DFT results

- monoclinic As₂SSe₂ (C2/m, #12), Cd(As) defect (6-fold site), 1 in 12: optB88-vdW (remark: doubtful: it includes the strain energy of another functional's geometry) substitution energy -0.4 eV
- monoclinic Y₂Al₃Si₂ (C2/m, #12), Zr(Y) defect, 1 in 8: HSE06 substitution energy 0.2 eV
- orthorhombic Mo₃Ga₂B₂ (Immm, #71): PBEsol+DMFT largest screened d-shell local moment in the paramagnetic phase 0.237 Bohr magnetons, largest instantaneous d-electron local moment 1.772 Bohr magnetons, effective mass enhancement 1.189
- monoclinic TlAu₃O₆ (C2/m, #12), two-dimensional structure, 1 layer: GW (G0W0@r²SCAN) theoretical band gap E_g 3.8 eV
- hexagonal CaVB₄ (P6/mmm, #191), (112̄0) slab, 9.1 Å film: r²SCAN+rVV10 electronic DOS in a window of about ±0.2 eV centered on the Fermi energy 0.328 states/eV per atom
- Pt₃Ag₂, (0001) slab, about 12 Å thick, with Ru for the outermost Pt: rev-vdW-DF2 electronic DOS in a window of about ±0.2 eV centered on the Fermi energy 1.214 states/eV per atom, spin polarisation near the Fermi level 11.49 %, maximum local spin moment 0.941 Bohr magnetons
- hexagonal magnesium boron nitride, W(Mg) defect (3-fold site), 1 in 24: PET-OMat-S (machine-learned potential) substitution energy 3.6 eV
- Y6In2CO (Fm-3m), neutral In interstitial, 30-atom cell, from the pure elements: LDA (remark: doubtful: it includes the strain energy of another functional's geometry) formation enthalpy 2.4 eV
- triclinic TaV₃O₁₀ (P1, #1): HSE06 (remark: doubtful: it includes the strain energy of another functional's geometry) mixing energy relative to Ta₂O₅ and V₂O₅ in the C2/c structure 3.710 meV/atom
- rhombohedral Pd₃AuP₈ (R3̄, #148), Oᵢ⁰ defect, 24-atom cell: vdW-DF-C09 electronic DOS in a window of about ±0.4 eV centered on the Fermi energy 0.319 states/eV per atom
- tetragonal HfSnO₄ (P4̄2₁m, #113), Sn(Hf)⁰ defect, 24-atom cell, from the pure elements: PBEsol formation enthalpy 5.1 eV
- Pd3In (Fmmm): r2SCAN bulk modulus 162 GPa
- Co2Ge3 (C2/c): LDA (remark: doubtful: it includes the strain energy of another functional's geometry) formation enthalpy -0.2 eV atom⁻¹
- tetragonal perovskite SRO (I4/mcm, #140): HSE06 maximum local spin moment 1.267 Bohr magnetons [experimental value: SrRuO3 (Pnma): ordered moment = 1.4 μB (for Ru, neutron powder diffraction)]
- tetragonal Y₄Au₃Zn (P4/mmm, #123), Au(Zn)⁰ defect, 32-atom cell, from the pure elements: PET-MAD-S 1.6 (machine-learned potential) formation enthalpy -1.0 eV
- Cr3Si-type Ti₃Pt, Ca(Ti) defect, 1 in 24: PBEsol electronic DOS in a window of about ±0.4 eV centered on the Fermi energy 1.264 states/eV per atom
- hexagonal ZrCoHg (P6̄2m, #189): LDA electronic DOS in a window of about ±0.4 eV centered on the Fermi energy 0.976 states/eV per atom
- In3Ga2Te5 (C2/m): EV93 electronic DOS in a window of about ±0.2 eV centered on the Fermi energy 0.391 states/eV per atom
- NbCu2 (P63/mmc): PET-MAD-S 1.6 (machine-learned potential) Hill shear modulus 74.13 GPa, Hill-averaged Young's modulus 196.5 GPa, c11 288.2 GPa, c12 143.2 GPa, c13 131.5 GPa, c33 297.6 GPa
- rhombohedral GeSi₆C (R3m, #160), (112̄0) slab, 3.7 Å film: PBEsol electron affinity (EA) 4.5 eV
- Rb2KAu3Bi2 (R-3m), Te substituting for Bi, 1 in 8: r2SCAN (remark: doubtful) substitution energy -0.5 eV
- orthorhombic ZnHfN₂ (Fdd2, #43): HSE06 lattice parameter a 6.665 angstrom, unit cell dimension b 6.667 angstrom, lattice parameter c 9.725 angstrom, crystallographic density D_x 8.358 g/cm^3, average nearest-neighbor distance 2.053 angstrom, mean separation ⟨d⟩ between zinc and its 4 closest neighbors 2.083 angstrom
- tetragonal LiAgAl₂Se₄ (I4̄, #82), Zn(Ag) defect, 1 in 4: PBEsol+D3(BJ)+U theoretical largest eigenvalue gap in the neighborhood of the Fermi level 1.669 eV, theoretical energy gap between occupied and unoccupied states 0.000 eV
- YMn2Si2 (I4/mmm), (100) surface, 7.7 Å film: vdW-DF-C09 magnetic moment 0.8 μB/atom